First-principles data

* scandium indium nitride (Sc2InN3) (Immm): r2SCAN length of lattice vector a 3.230 Å, lattice parameter b 4.558 Å, lattice constant c 9.621 Å, ρ_calc 5.786 g/cm3, average nearest-neighbor distance 2.238 Å, shortest nearest-neighbor distance 2.218 Å
* CrNbS2Se2, nanosheet: PBEsol electronic DOS in a window of about ±0.4 eV centered on the Fermi energy 0.489 states/eV per atom, spin polarization P close to the Fermi level 16.96 %, highest spin moment of any atom 2.174 μB
* tetragonal rutile stannic oxide(100), 4.8 Å thick layer: PBEsol electron affinity 6.19 eV [experimental value: SnO2 (P42/mnm): electron affinity = 5 eV]
* titanium vanadium tungsten nitride (Ti2VW3N6) (Imm2): r2SCAN mean nearest-neighbour (NN) distance of titanium for a coordination number of 6 2.156 Å
* Cd2S3SeZn2 (Pm), neutral V_S (site 3 of 3), 32-atom supercell, referenced to the pure elements: PBEsol ΔE_f 2.16 eV
* β-quartz beryllium fluoride: PBE computed bandgap 7.95 eV
* F3GeTl, nanosheet: PBEsol length of lattice vector a 4.722 Å, lattice parameter b 5.802 Å, thickness t measured between outermost atomic centres 5.206 Å
* B1 lead(II) selenide, S_Se, 1 of 16 replaced: PBE0@PBE computed largest spacing between adjacent energy levels near the Fermi level 1.123 eV, computed electronic gap between occupied and empty levels 1.123 eV [experimental value: undoped PbSe (NaCl type, Fm-3m): band gap = 0.26 eV (at L)]
* hafnium zirconium titanium oxide (HfZrTi2O8) (I-4): r2SCAN (remark: doubtful: it includes the strain energy of another functional's geometry) enthalpy of formation -3.58 eV atom⁻¹
* RuIr intermetallic (P4/mmm), (110)-oriented surface, 5.7 Å thick layer: PBEsol average nearest-neighbor distance 2.620 Å, z_max − z_min of the slab's atomic positions 3.649 Å, shortest nearest-neighbor distance 2.614 Å
* Ge3Si (P-1): r2SCAN length of lattice vector a 3.966 Å, lattice parameter b 6.864 Å, lattice constant c 6.868 Å
* iron nickel boride (FeNiB) (Ima2): LDA net magnetization 0.76 μB/atom
* hafnium tungsten titanium oxide (HfWTi2O8) (Cmm2), neutral V_Ti (site 2 of 2), 24-atom supercell, referenced to the pure elements: LDA (remark: doubtful: it includes the strain energy of another functional's geometry) ΔE_f 4.38 eV
* CSi4(010) (C2/m), 3.5 Å thick layer: PBEsol electronic DOS in a window of about ±0.2 eV centered on the Fermi energy 0.225 states/eV per atom
* BiBr2Cl2Li (Cmmm): PBE0@PBE computed minimum direct energy gap 4.487 eV
* InGaS2 (P-3m1), sheet, 4 layers: LDA ionisation energy 5.90 eV
* indium copper oxide (InCu3O2) (R-3m), (0001)-oriented surface, 9.7 Å thick layer: LDA electronic DOS in a window of about ±0.2 eV centered on the Fermi energy 0.047 states/eV per atom
* titanium niobium nitride (TiNbN2) (P-6m2), neutral V_N, 36 atoms/cell: PBE electronic DOS in a window of about ±0.4 eV centered on the Fermi energy 0.469 states/eV per atom
* Au3CuSn4 (C2/m), (100) surface, 10.8 Å film: SevenNet-0 (machine-learned potential) surface energy γ 0.49 J m⁻²
* AgCuZn3 (P3m1): PBE computed bandgap 0.00 eV
* ThCr2Si2-type As2BaRu2(101), 4.0 Å thick layer: PET-OMat-S (machine-learned potential) surface energy γ 1.16 J m⁻²
* ε-Ti2N (P42/mnm), (100) surface, 19.8 Å film: PBE surface energy γ 2.80 J m⁻²
* tetragonal lanthanum oxychloride: MACE-MPA-0 (machine-learned potential) average volume per atom 19.6 Å3/atom [experimental value: volume = 19.47 Å³/atom (293 K, diffraction)]
* palladium(110) (Fm-3m), 5.5 Å thick layer: PBE+rVV10L (remark: doubtful: it includes the strain energy of another functional's geometry) surface energy γ 2.00 J m⁻² [experimental value: Pd (fcc, Fm-3m): mean surface energy = 2.1 J/m²]
* ordered PtSe1.25Te0.75 (P3m1), Bi_Se (site 3 of 5), with 20% bismuth: r2SCAN+D3(BJ) length of lattice vector a 3.910 Å, lattice constant c 20.45 Å, average distance from the dopant site to its 3 nearest neighbors 2.726 Å, change in average atomic volume 1.648 %
* NiFe (P4mm), (110) surface, 7.1 Å film: RPBE electronic DOS in a window of about ±0.2 eV centered on the Fermi energy 1.070 states/eV per atom, spin polarization P close to the Fermi level -61.88 %, highest spin moment of any atom 3.097 μB
* monoclinic indium niobate, Sn_Nb, 1 of 4 replaced: AM05+U total spin moment per cell 1 μB, highest spin moment of any atom 0.179 μB
* MgAl (Fd-3m): AM05 average volume per atom 19.1 Å3/atom
* alpha-silicon nitride: LDA (remark: doubtful: it includes the strain energy of another functional's geometry) enthalpy of formation -1.40 eV atom⁻¹ [experimental value: formation enthalpy = -828.7 kJ/mol (powder, 298.15 K, fluorine combustion calorimetry)]
* Mg2Se3TeZn2 (R3m): optB88-vdW computed bandgap 0.44 eV
* Mg2ZnCl6 (C2/m), sheet, 1 layer: PBE+D3(BJ) ionisation energy 8.04 eV
* Mo4Ag intermetallic (Fmmm), (010)-oriented surface, 8.8 Å thick layer: LDA electronic DOS in a window of about ±0.2 eV centered on the Fermi energy 0.868 states/eV per atom